Computed values

## Sr2CoO3Cl (space group P4/nmm), spins ferromagnetic
r2SCAN meta-GGA results
remark: doubtful: the run may have ended in a false, metastable or unconverged electronic or spin state
calculated band gap: 0.00 eV

## CuAgNi2Al2 (space group Amm2)
HISS results
calculated band gap: 0.00 eV

## PtLi8 (space group I4/mmm)
SOGGA11 results
calculated band gap: 0.00 eV

## D022 NbAl3 (space group I4/mmm), +1.5% [100]/[001] shear strain
DFT-LDA results
calculated band gap: 0.00 eV
measured: unstrained NbAl3 (tI8 (Al3Ti type), I4/mmm): band gap 0 eV (a metal, no gap)

## IrTl2BiO8 (space group Cmmm)
LAK results
calculated band gap: 0.00 eV

## CaAgSb (space group Pnma), +0.5% biaxial strain in the (001) plane
ωB97X results
calculated band gap: 4.29 eV

## HfZr6N7 (space group R-3m), at 6 gigapascals
GGA-PBEsol results
calculated band gap: 0.00 eV

## CrVO4-type GaPO4 (space group Cmcm)
DD-RSH-CAM results
calculated band gap: 7.50 eV
measured: GaPO4 (P3121): band gap 7.1 eV